Computed values

1. CdZnO2 (11-20) in P3m1, 10.1 Å thick film: DFT-PBE valence band maximum below the vacuum level 5.71 eV
2. Sn3Se4S2 in P-1, sheet, 2 layers: HSE06@PBE computed band-gap energy 1.69 eV
3. β-silicon nitride: DFT-PBE C44 99.67 GPa [measured: C44 108 GPa (β, single crystal)]
4. MgGa3 in P63/mmc, Al at the Mg position, 1-in-6 replacement: DFT-r2SCAN (remark: doubtful) energy of substitution 0.79 eV
5. TiSiC2 in P63mc: DFT-PBE enthalpy of formation -0.14 eV per atom
6. Ni2CuSn (100) in Ama2, 8.5 Å thick film: DFT-PBE computed band-gap energy 0.00 eV
7. PbSi3GeC5 in R3m: DFT-PBEsol density ρ 5.851 g cm⁻³, nearest-neighbor distance averaged over all atoms 1.920 Å, lattice parameter a 3.228 Å, length of lattice vector c 40.01 Å, average distance from Si to its 4 nearest neighbors 1.931 Å, average distance from Ge to its 4 nearest neighbors 1.984 Å
8. TiPt2S2Se4, free-standing 2D crystal: DFT-r2SCAN effective mass of electrons 0.89 m_0
9. Si4C3Sn in Pm: DFT-r2SCAN cell volume per atom 13.5 Å^3/atom
10. Pt3Se4Te2 in P3m1, free-standing 2D crystal, 1-layer-thick film: DFT-PBE (remark: doubtful: it includes the strain energy of another functional's geometry) enthalpy of formation -0.31 eV per atom
11. half-Heusler LiZnAs in F-43m: DFT-PBE lattice parameter a 5.966 Å, density ρ 4.606 g cm⁻³, nearest-neighbor distance averaged over all atoms 2.583 Å, average distance from As to its 8 nearest neighbors 2.583 Å [measured: a = 5.91 Å (C1), density 4.58 g/cm³ (zincblende)]
12. β-gallia (100) in C2/m, 6.0 Å thick film: PW91 (remark: doubtful: it includes the strain energy of another functional's geometry) surface energy per unit area 0.49 J m-2
13. Ge5Si2C in P3m1, (11-20) surface, 5.6 Å film: PET-OMAD-S (machine-learned potential) surface energy per unit area 0.83 J m-2
14. rock-salt InN in Fm-3m: DFT-PBE cell volume per atom 13.0 Å^3/atom [measured: InN (P63mc): volume 15.39 Å³/atom (diffraction)]
15. thortveitite-type indium disilicate, neutral Si-on-In antisite defect, 33-atom supercell, referenced to the pure elements: DFT (LDA) (remark: doubtful: it includes the strain energy of another functional's geometry) ΔE_f 0.15 eV
16. TiNI, S substituting for N in a sheet, 1 in 8: DFT-PBEsol lattice parameter a 3.515 Å, unit-cell edge length b 4.076 Å, thickness t measured between outermost atomic centres 5.717 Å, average bond length at the dopant site (4 nearest neighbors) 2.370 Å, per-atom area change ΔA/A_0 4.239 %
17. WMoS2Se2 in Pm, sheet, 2 layers: r2SCAN+D3(BJ) cleavage energy E_cl 0.46 J m-2
18. AlBN2 in Pmc21: DFT-HSE06 computed smallest valence-to-conduction band gap at the same k-point 5.993 eV
19. rock-salt tin(II) sulfide: PET-OMat-S (machine-learned potential) cell volume per atom 25.0 Å^3/atom [measured: volume 24.39 Å³/atom (diffraction)]
20. Pb2Be2MgS5 (100) in C2/m, 6.4 Å thick film: HSE06@PBE computed smallest valence-to-conduction band gap at the same k-point 2.247 eV
21. BiSbGa2Te6 in Pm, free-standing 2D crystal, 2 monolayers: PBE+D3(BJ) nearest-neighbor distance averaged over all atoms 2.703 Å, thickness t measured between outermost atomic centres 19.18 Å, average interlayer distance d 10.90 Å
22. HfSnO4 in Cmmm, (010) surface, 13.8 Å film: DFT-PBE surface energy per unit area 1.08 J m-2
23. Ti2Sn2S7Se in Cm, free-standing 2D crystal, 1-layer-thick film: DFT (LDA) (remark: doubtful: it includes the strain energy of another functional's geometry) enthalpy of formation -0.87 eV per atom
24. TiSi2O6 in C2, P at the O position (site 3 of 3), 16.7% P-doped: RPBE total spin magnetic moment of the cell 1 μ_B, highest spin moment of any atom 0.302 μ_B